Computed values

According to PBEsol+D3, cubic Li$_{3}$Sb ([001]–[110] shear strain: +3.6%) has a calculated lowest direct band-gap energy E$_{dir}$ of 2.084 eV. Experimentally, Li3Sb (Fm-3m) has a smallest direct gap of 3.1 eV (film, optical).
According to HSE06@PBE, the gallium aluminum nitride GaAlN$_{2}$ in P3m1, trigonal has a calculated lowest direct band-gap energy E$_{dir}$ of 4.105 eV.
According to HSE06@PBE, rutile-type SiO$_{2}$ ([110] axis strained by +2%, remaining dimensions unchanged) has a calculated lowest direct band-gap energy E$_{dir}$ of 7.238 eV. In experiments on unstrained SiO2 (P42/mnm), the optical gap is 8.75 eV (single crystal, 290 K, optical absorption threshold).
At the GLLB-SC level, CaCN$_{2}$ in R$\bar{3}$m, rhombohedral (+1.6% biaxial (0001) strain at constant perpendicular cell length) shows a calculated lowest direct band-gap energy E$_{dir}$ of 7.367 eV.
According to DFT (LDA), NaCl-type SrS (+2.4% (001) biaxial strain) has a calculated lowest direct band-gap energy E$_{dir}$ of 2.709 eV. In experiments on unstrained SrS (NaCl structure, Fm-3m), the smallest direct gap is 4.83 eV (2 K, at X).
According to rSCAN, NaCl-type RbI has a calculated lowest direct band-gap energy E$_{dir}$ of 4.359 eV. When it is measured, the band gap is 6.1 eV (rocksalt).
At the DFT (r2SCAN) level, antifluorite PtK$_{2}$Cl$_{6}$ in No. 225 shows a calculated lowest direct band-gap energy E$_{dir}$ of 2.024 eV.
At the GLLB-SC level, GaAl$_{2}$P$_{2}$As in P3m1, trigonal (+3% biaxial (0001) strain at constant perpendicular cell length) shows a calculated lowest direct band-gap energy E$_{dir}$ of 2.021 eV.
At the GW (G0W0 from PBEsol) level, rock-salt NaCl in Fm-3m (at 2 GPa) shows a calculated lowest direct band-gap energy E$_{dir}$ of 8.271 eV. When NaCl (Fm-3m) at ambient pressure is measured, the band gap is 8.97 eV.
At the DFT (LDA) level, CaCrO4 in I41/amd shows a calculated lowest direct band-gap energy E$_{dir}$ of 2.228 eV.
At the PBE0 level, rock-salt MgS in Fm$\bar{3}$m, cubic shows a calculated lowest direct band-gap energy E$_{dir}$ of 5.683 eV.
According to PBE0@PBE, the indium gallium phosphide In$_{2}$GaP$_{3}$ in I$\bar{4}$m2, tetragonal has a calculated lowest direct band-gap energy E$_{dir}$ of 2.290 eV.